DFT results

When a (110) film of Co2PtAl3 (about 8 Å thick (on the ordered crystal's own axes), with Ru for the outermost Al) is calculated with PBEsol, the ⟨dNN⟩ is 2.458 angstrom, the thickness between the outermost atoms is 6.021 angstrom and the nearest-neighbour distance from a substitution site to the rest of the slab is 2.418 angstrom.

When Hf2ZnN (space group R-3m) is calculated with MACE-MPA-0 (machine-learned potential), the heat of formation is -1.02 eV/atom.

We ran r2SCAN on the Sc_{Ta} defect (site 1 of 3) in Ta3Nb5C4 (space group P3m1) (1 in every 12 substituted) and found that its ΔE_sub is 0.49 eV.

We ran vdW-DF on TaFeRhZn(110) (space group F-43m) (thickness t = 10.6 Å) and found that its DOS within ~0.2 eV of EF is 0.621 states/eV per atom, its spin polarization P close to the Fermi level is -37.43 % and its maximum local spin moment is 2.146 μB.

When HfZr2N(100) (space group Cmc2_1) (thickness t = 8.0 Å) is calculated with vdW-DF3-opt1, the workfunction is 3.31 eV.

We ran r2SCAN on Ti5Co (space group P6_3/mmc) and found that its DOS within ~0.4 eV of EF is 1.137 states/eV per atom.

When the Ca_{Nb} defect in NbRu2Al (space group Fm-3m) (1 in every 8 substituted) is calculated with OFR2, the DOS within ~0.4 eV of EF is 0.495 states/eV per atom.

We ran mBEEF on Cu8Sb (space group I4/mmm) and found that its DOS within ~0.4 eV of EF is 0.299 states/eV per atom.

When NiF3(11-20) (space group R-3) (thickness t = 12.0 Å) is calculated with HSE06, the E_vac − E_VBM is 10.11 eV.

We ran PBEsol on P substituting for N (5-fold site) in Mg3BN3 (space group P63/mmc) (1 in 24) and found that its ΔE_sub is 2.50 eV.

We ran MS2 on chalcopyrite BeGeAs2(110) (thickness t = 15.3 Å) and found that its E_vac − E_VBM is 5.23 eV.

When Mn2Al (space group I4/mmm) is calculated with r2SCAN, the DOS within ~0.4 eV of EF is 0.786 states/eV per atom.

We ran PBEsol on a neutral Au-on-Sr antisite in Sr2PtAuN (space group P4/mmm) (30-atom cell, from the pure elements) and found that its formation energy is 3.06 eV.

We ran PET-MAD-S 1.6 (machine-learned potential) on Ca2Zn3 (space group Immm) and found that its heat of formation is -0.30 eV/atom.

We ran LDA on ZrTiCo2Ni12 (space group I4/mmm) and found that its DOS within ~0.4 eV of EF is 1.125 states/eV per atom, its spin polarization P close to the Fermi level is -50.38 %, its shear modulus (VRH average) is 94.41 GPa, its Young's modulus E in the Hill approximation is 249.4 GPa, its max. Γ phonon freq. (computed cell) is 286.4 cm^-1 and its maximum local spin moment is 1.732 μB.

We ran HSE06 on Hf substituting for Nb in LaNbO4 (space group I41/a) (12.5% Hf) and found that its theoretical largest energy gap near the Fermi level is 5.328 eV, its theoretical gap between the highest occupied and lowest unoccupied levels is 0.000 eV, its net μ_spin per cell is 1 μB and its maximum local spin moment is 0.150 μB. When LaNbO4 (C2/c) is measured, the optical gap is 4.35 eV (from a fit that allows for excitons, at an unstated temperature, by diffuse reflectance, on a powder).